Calculated properties

Compound	Space group	Case	Method	Remark	Result	measured
HgZn2S3	Cm, #8	-	r²SCAN	-	calculated maximum gap around the Fermi energy 1.385 eV; calculated ε(lowest unoccupied) − ε(highest occupied) 1.385 eV	-
TlCuS	P4/nmm, #129	-	r2SCAN+rVV10	doubtful: the gap is so narrow that the bands may be inverted	electron band mass 0.32 mₑ	-
K2HgCl4	C2/m, #12	-	PET-OMAD-S (machine-learned potential)	-	cell volume per atom 28.5 A^3/atom	K2HgCl4 (Pnma): volume = 30.60 Å³/atom (diffraction)
ScPt2Ag	I4/mmm, #139	Cu_Ag, 1 in 8	GGA-PBEsol	-	DOS within ~0.4 eV of EF 0.360 states/eV per atom	-
ordered AlAs0.5Sb0.5	Cm, #8	P_Sb (site 2 of 3), 1 in 8	optB88-vdW	-	DOS within ~0.4 eV of EF 0.295 states/eV per atom	-
PdMoP2	P63/mmc	neutral Pd vacancy, 32-atom cell	r²SCAN	-	DOS within ~0.4 eV of EF 0.342 states/eV per atom	-
MgHgSe2	Pna21	(100) surface, 7.4 Å film	HSE06	-	calculated energy gap 2.35 eV	-
MgLa2Y	C2/m, #12	V_Y⁰, 32-atom cell	HSE06	-	DOS within ~0.4 eV of EF 1.050 states/eV per atom	-
Ca2LaAg2Ge2	R-3m	(11-20) surface, 9.1 Å film	r²SCAN	-	mean distance to the closest neighbouring atom 2.816 Å; slab thickness d between the centres of the outermost atoms 7.636 Å; minimum nearest-neighbour distance 2.621 Å	-
Ba3SrCu2As2O2	Pm	-	GGA-PBEsol	-	formation energy from the elements -1.44 eV per atom	-
LiO3 (100) surface	Imm2, #44	6.8 Å film	HSE06	doubtful: it includes the strain energy of another functional's geometry	surface energy γ 0.24 J/m2	-
La5Co2Te	Fmmm	Se substituting for Te, 1 in 4	r²SCAN	doubtful: this method may have relaxed the cell to another structure than the given one	DOS within ~0.4 eV of EF 0.960 states/eV per atom	-
ordered CuBSTe0.5Se0.5	C2, #5	-	HSE03+SOC	-	cell volume per atom 16.6 A^3/atom	-
ordered Al0.75Ga0.25Sb0.25As0.75	R3m, #160	-	GGA-PBEsol	-	HV (empirical estimate) 5.554 GPa; aggregate compressional wave velocity VP 5.212 km/s; polycrystalline shear wave velocity 2.947 km/s; ΘD (elastic) 336.6 K	-
Mn2B	I4/mcm, #140	-	BLYP	-	DOS within ~0.4 eV of EF 0.997 states/eV per atom	-
Ba2Mg3Pt2	C2/m	(110) surface, 12.0 Å film	WC	-	DOS within ~0.2 eV of EF 0.488 states/eV per atom	-
CsAuH3 (100) surface	I4/mmm, #139	9.3 Å film	GGA-PBEsol	-	calculated energy gap 2.69 eV	-
MnFe2Ga3	Cmmm, #65	Zn_Fe, 1 in 12	GGA-PBEsol	-	substitution energy E_sub 0.42 eV	-
ZrS2Br2	-	neutral Zr vacancy in a sheet, 30-atom cell	HSE06	-	calculated maximum gap around the Fermi energy 2.285 eV; calculated ε(lowest unoccupied) − ε(highest occupied) 0.257 eV	-
HfRhPtIn (100) surface	I-4m2, #119	8.4 Å film	GGA-PBEsol	-	DOS within ~0.2 eV of EF 0.618 states/eV per atom	-
ordered Cd0.25Hg0.375Zn0.375S	P-4, #81	Mg_Zn (site 1 of 2), 1 in 6	LDA	doubtful: it includes the strain energy of another functional's geometry	substitution energy E_sub -1.23 eV	-
GaNbO4	C2/m, #12	Zn_Ga, 25% Zn	GGA-PBEsol	-	net spin magnetisation per cell 0.987 μB; maximum site-projected spin moment 0.206 μB	-
Cs2K2HgSb2	R-3m	-	r2SCAN+SOC	doubtful	hole conductivity effective mass (directional harmonic mean) 1.405 mₑ	-
SnS	Cmc21, #36	atomically thin sheet, 1 layer	LDA	-	ionization energy 4.89 eV	SnS (Pnma): ionisation energy = 4.71 eV (single crystal, 300 K, XPS)